Simulation summary

formula & symmetry & case & method & result & measured \\
\hline
Zn3BeSe4 & P-43m & (2 1 1) slab & DFT (r2SCAN) & surface energy per unit area 0.7 J m-2 & - \\
Al2GeS & I-42d & (1 1 0) slab & the study of adsorption in HSE06 (starting from r2SCAN's structures) & Ead of H using HSE06 -0.08 eV & - \\
K2BrCl & R-3m & - & r2SCAN+rVV10 & bulk elastic modulus 19 GPa & - \\
Y3TaN4 & Cmmm & interstitial boron atom (B_i) & DFT (r2SCAN) & binding energy of a single interstitial B atom -2.58 eV; relaxation volume of one B interstitial 19.7 Å^3; M_tot(host cell + one B atom) − M_tot(host cell) 0.00 Bohr magnetons & - \\
YbCu4Ga8 & I4/mmm & - & DFT (r2SCAN) & V/N 15 Å³/atom & volume = 14.84 Å³/atom (296 K, diffraction) \\
MnFeGaO4 & Imma & - & r2SCAN+U & D_calc 5.33 g/cm^3; energy relative to the most stable decomposition products 64 meV per atom & - \\
Ti6Co7Ga16 & I4/mmm & - & DFT (r2SCAN) & largest atomic magnetic moment 0.64 Bohr magnetons; spontaneous magnetization 0.07 T; magnitude of the spin polarization at the Fermi level 60 % & - \\
RuO4 & P-43n & interstitial Mn & the study of a defect (r2SCAN+rVV10, against HSE06's band edges) & defect formation energy E_f (EF at midgap, most favorable chemical potentials) 2.53 eV; interstitial E_f at EF = Eg/2 (elemental chemical potential) -3.70 eV & - \\